Calculated properties

When CrMnRh2 (Cmmm) is calculated with DFT-r2SCAN, the largest on-site spin moment (sphere-integrated) is 3.63 μB.
When Ti5VZn4 (P4/mmm) is calculated with DFT-r2SCAN, the largest on-site spin moment (sphere-integrated) is 1.92 μB.
We ran DFT-r2SCAN on Ti4CoN2 (Cmcm) and found that its largest on-site spin moment (sphere-integrated) is 0.73 μB.
When K2ScUTe4 (P2/m) is calculated with r2SCAN+rVV10, the largest on-site spin moment (sphere-integrated) is 2.77 μB.
When Na7US6 (R3) is calculated with DFT-r2SCAN, the largest on-site spin moment (sphere-integrated) is 1.21 μB.
When MnFeAs (P-62m) is calculated with DFT-r2SCAN, the largest on-site spin moment (sphere-integrated) is 3.74 μB. In the lab, MnFeAs (Cu2Sb type, P4/nmm) shows an ordered moment of 3.6 μB (for Mn, M(II) site, mainly Mn).
We ran DFT-r2SCAN on Mn3Pt12Sb (P4/mmm) and found that its largest on-site spin moment (sphere-integrated) is 4.12 μB.
When perovskite RbCuF3 (I4/mcm) is calculated with r2SCAN+U, the largest on-site spin moment (sphere-integrated) is 0.78 μB and the ΔE (lowest non-altermagnetic order minus lowest altermagnetic order) is -5.7 meV per magnetic atom.
We ran DFT-r2SCAN on CoRh4Ir4 (I4/mmm) and found that its largest on-site spin moment (sphere-integrated) is 1.96 μB.
When CePd2Al3 (P6/mmm) is calculated with DFT-r2SCAN, the largest on-site spin moment (sphere-integrated) is 0.86 μB. As measured, CePd2Al3 (P6/mmm) has an ordered moment of 0.38 μB (for Ce, neutron diffraction).
We ran DFT-r2SCAN on Sr2MnPd4As3 (P-4m2) and found that its largest on-site spin moment (sphere-integrated) is 4.14 μB.
We ran DFT-r2SCAN on Mn9Fe2N8 (C2/m) and found that its largest on-site spin moment (sphere-integrated) is 3.38 μB.
When CaCoO3 (P2_1/m) is calculated with r2SCAN+U, the largest on-site spin moment (sphere-integrated) is 0.91 μB and the ΔE (lowest non-altermagnetic order minus lowest altermagnetic order) is -1.9 meV per magnetic atom.
We ran r2SCAN+U on Cr(Se2O5)(HSeO3) (Pnma) and found that its largest on-site spin moment (sphere-integrated) is 2.43 μB, its mean spin-splitting energy over the uppermost 1 eV of the occupied bands is 0.001 eV, its splitting between spin-up and spin-down bands averaged over the bottom 1 eV of empty states is 0.016 eV and its ΔE (lowest non-altermagnetic order minus lowest altermagnetic order) is 0.4 meV per magnetic atom.
We ran DFT-r2SCAN on La4MgIn2 (R-3m) and found that its largest on-site spin moment (sphere-integrated) is 0.27 μB.
When Ra3TiNb2O9 (C2/m) is calculated with r2SCAN+U, the largest on-site spin moment (sphere-integrated) is 0.73 μB.